Calculated properties

Ti2V3Pd (space group #166), same cell size and shape as Ti2V3Ni by PBEsol (remark: without LO-TO splitting) -> highest-frequency Γ mode without LO–TO splitting 427 cm^-1
LiTaO2 (space group P63/mmc) by LDA (remark: without LO-TO splitting) -> highest-frequency Γ mode without LO–TO splitting 693 cm^-1
Zr3STe5 (space group P3m1) by r2SCAN+rVV10 -> volume per atom 30 A^3/atom
Al2InB2As5 (space group #8) by PET-MAD-S 1.6 (machine-learned potential) -> B_0 81 GPa
Ti2Ge3C5 (space group R3m) by PBEsol -> volume per atom 12 A^3/atom
ZrSn3S3Se5 (space group #156), same cell size and shape as TiSn3S3Se5 by r2SCAN+rVV10 (remark: without LO-TO splitting) -> highest-frequency Γ mode without LO–TO splitting 336 cm^-1
Zr2NbC (space group #187) by LDA -> D(E) averaged from about 0.2 eV below to about 0.2 eV above E_F 1.040 states/eV per atom
Sc2Ta3TiFe6 (space group I4mm) by PBEsol -> formation energy -0.3 eV atom⁻¹
LiAuTe (space group #216) by PET-MAD-S 1.6 (machine-learned potential) -> v_L (polycrystal) 3.141 km s⁻¹, polycrystalline shear wave velocity 1.502 km s⁻¹, Debye characteristic temperature from elastic data 178.2 K
Ca2AgAl7 (space group #115) by PBEsol -> room-temperature resistivity 15 μΩ-cm
KGeSb (space group #156) by HSE06 -> calculated minimum direct band gap 0.536 eV
Pd2Zn3 (space group R-3m) by PET-MAD-S 1.6 (machine-learned potential) -> B_0 118 GPa
AgNi2In (space group P63/mmc) by PBEsol -> formation energy 0.1 eV atom⁻¹
delafossite copper indium oxide (space group #166), +2.4% [11-20]/[1-100] shear strain by PBEsol -> softest optical mode frequency at q = 0 (negative if unstable) 125.0 cm^-1
Pt3CuAl2 (space group #156), (0001) in-plane biaxial strain of +3.6% by r2SCAN -> calculated energy band gap 0.0 eV
Mg2SnGeAs4 (space group I-4) by GLLB-SC -> hole effective mass (harmonic mean over directions) 0.232 m₀
double perovskite Ba2ScNbO6 (space group #225), P = 16 GPa by r2SCAN -> volume per atom 13 A^3/atom
Ni2RhAl (space group #123) by r2SCAN (remark: without LO-TO splitting) -> highest-frequency Γ mode without LO–TO splitting 335 cm^-1
PdNiCuSn (space group #119) by HSEsol -> calculated energy band gap 0.0 eV
CaPtO3 (space group #63) by r2SCAN -> volume per atom 12 A^3/atom [experimental value: volume = 11.40 Å³/atom (diffraction)]
TiVGe (space group #139) by MACE-MPA-0 (machine-learned potential) -> B_0 151 GPa
PdIn2 (space group #140) by r2SCAN+SOC -> formation energy -0.4 eV atom⁻¹
Sc3As2 (space group #166) by r2SCAN -> calculated density 4.143 g/cm³, mean nearest-neighbor separation 2.669 Å, lattice parameter along the a axis 3.813 Å, lattice constant c 27.19 Å, average distance from the As site to its 6 nearest neighbors 2.690 Å
Hf2GaC (space group #166), +1.5% [11-20] uniaxial strain, lateral dimensions fixed by r2SCAN -> mean nearest-neighbor separation 2.428 Å, shortest Hf–neighbor distance in the first coordination shell 2.266 Å, distance from hafnium to the furthest atom in its first coordination sphere 2.285 Å
PtRh2Zn (space group Cmmm) by PBEsol -> softest optical mode frequency at q = 0 (negative if unstable) 75.08 cm^-1
TaCu2Al3 (space group P4/mmm) by PBEsol -> stiffness matrix element C33 169.2 GPa, stiffness matrix element C44 90.46 GPa, direction-averaged ω_p 5.132 eV, Drude ħω_p (ab-plane component) 5.246 eV, Drude plasma energy ħω_p along the c axis 4.896 eV, direction-averaged ρλ 12.11 10⁻¹⁶ Ω m²
VAu4 (space group #12) by PBEsol+DMFT -> calculated energy band gap 0.0 eV
Ta3Mo (space group #10) by AM05 -> D(E) averaged from about 0.2 eV below to about 0.2 eV above E_F 1.039 states/eV per atom, average Fermi velocity 4.561 10⁵ m/s
strontium peroxide (space group #63), +2.25% axial strain in the [001] direction by r2SCAN (remark: without LO-TO splitting) -> highest-frequency Γ mode without LO–TO splitting 893 cm^-1 [experimental value: unstrained SrO2 (I4/mmm): highest zone-centre phonon = 865 cm⁻¹ (powder, Raman)]
Ta3Mo3Pt2 (space group #155) by HSE06 -> volume per atom 16 A^3/atom
BaAg2Si2 (space group #139), (110) in-plane biaxial strain of -2% by r2SCAN+SOC -> D(E) averaged from about 0.2 eV below to about 0.2 eV above E_F 0.357 states/eV per atom, E_strain 7.225 meV per atom, average of the two in-plane principal stresses (tension taken as positive) -2.697 GPa
Si2CGe (space group P3m1), +2.4% biaxial strain in the (0001) plane, other dimensions held by r2SCAN -> D(E) averaged from about 0.2 eV below to about 0.2 eV above E_F 0.152 states/eV per atom, average Fermi velocity 4.017 10⁵ m/s, direction-averaged ω_p 1.989 eV, Drude ħω_p (ab-plane component) 2.212 eV, Drude plasma energy ħω_p along the c axis 1.440 eV, direction-averaged ρλ 53.58 10⁻¹⁶ Ω m²